DFT results

Within DFT (PBE), Co4Ag3Pd [R-3m] (remark: doubtful: it includes the strain energy of another functional's geometry) is found to have an energy of mixing from CoAg and CoPd in the R-3m structure of 8.948 meV/atom. Within DFT (r2SCAN), Mo3Co3SnGeSi2 [Pm] (remark: doubtful: the cell and its end members may not have kept one structure) is found to have an energy of mixing from Mo3Co3Ge2Si2 and Mo3Co3Sn2Si2 in the Pm structure of 27.68 meV/atom. Within rev-vdW-DF2, a sheet of CuSb4AlTe8 [C2/m] (2 layers) is found to have a mean distance to the nearest neighbour of 2.896 Å, a height between the outermost atoms of 24.05 Å and a mean spacing of the layers of 13.38 Å. Within HSE06@PBE, a nanosheet of trigonal Br2Pb [P3m1] (thickness of 2 layers) is found to have a calculated smallest direct gap of 3.593 eV. In the lab, bulk Br2Pb (Pnma) shows a band gap of 4.1 eV (8 K, two-photon excitation spectroscopy).